Calculated properties

orthorhombic Re₄TbGe₂ [Cmmm, #65] by r2SCAN -> mass density 14.38 g/cm3, formation energy with respect to competing phases -28 meV/atom, Fermi-level density of states 0.56 per eV per atom
PaSiTe [I4/mmm] by r2SCAN+rVV10 -> magnetic moment 0.00 μB per atom
triclinic Zr₃Nd₂O₉ [P-1, #2] by HSEsol (remark: 4f levels left out) -> calculated band gap E_g 5.22 eV
rhombohedral Nb₃Ti₃Sb₂ [R32, #155] by r2SCAN+rVV10 -> atomic volume 17.8 Å^3/atom
zinc-blende BP by r2SCAN -> calculated E_g (direct) 3.60 eV; vs observed: BP (F-43m): smallest direct gap 4.25 eV (film, photo- and electroreflectance)
monoclinic Te₅S [C2, #5], temperature: 600, bands: hse06, carriers: electrons, doping: 19 by phonons at Γ and the response to a field (r2SCAN+rVV10) -> static dielectric constant used in AMSET 30.1, polar phonon effective energy ħω_eff 14 meV
Cr3Mn2Cu2Al3Si8 [P4/mmm] by r2SCAN -> atomic volume 11.9 Å^3/atom
monoclinic Pb₂In₆Ni₈TiZr₅Hf₂Li₆ [Cm, #8] by r2SCAN -> phonon mean-free-path at a normalised accumulated thermal conductivity of 0.5 at 300 K (Peierls–Boltzmann equation, r²SCAN) 26.8 nm, four-phonon (4ph) share of scattering among the phonons responsible for heat transport at 300 K from the Peierls–Boltzmann equation in r2SCAN 12.4 %
hexagonal BeZr₃B₅ [P-62m, #189], spin-orbit: if heavy by phonons alone in r2SCAN, at 300 K -> phonon-limited electrical resistivity at 300 K (r2SCAN, including any spin-orbit correction) 8.96 μΩ cm, electron mean free path λ at 300 K (r2SCAN, with any SOC correction) 18.7 nm
LaAcAl2O6 [Fm-3m], temperature: 300 by r2SCAN -> κ_L along the highest-κ direction at 300 K (r2SCAN, BTE) 9.02 W m-1 K-1, Tr(κ_L)/3 of the isotopically pure material at 300 K (BTE, r2SCAN functional) 9.03 W m-1 K-1, four-phonon (4ph) share of scattering among the phonons responsible for heat transport at 300 K from the Peierls–Boltzmann equation in r2SCAN 14.0 %, phonon mean-free-path at a normalised accumulated thermal conductivity of 0.5 at 300 K (Peierls–Boltzmann equation, r²SCAN) 4.5 nm, lattice thermal conductivity along the a axis at 300 K from the Boltzmann transport equation with r2SCAN 9.02 W m-1 K-1, b-axis κ_l at T = 300 K obtained by solving the BTE with the r²SCAN functional 9.02 W m-1 K-1
monoclinic Nb₂ZnTl₄O₈ [C2/m, #12] by HSE06 -> magnetic moment 0.00 μB per atom
tetragonal In₆ZnHg₂P₅S₄ [I-4m2, #119] by r2SCAN+rVV10 -> magnetic moment 0.00 μB per atom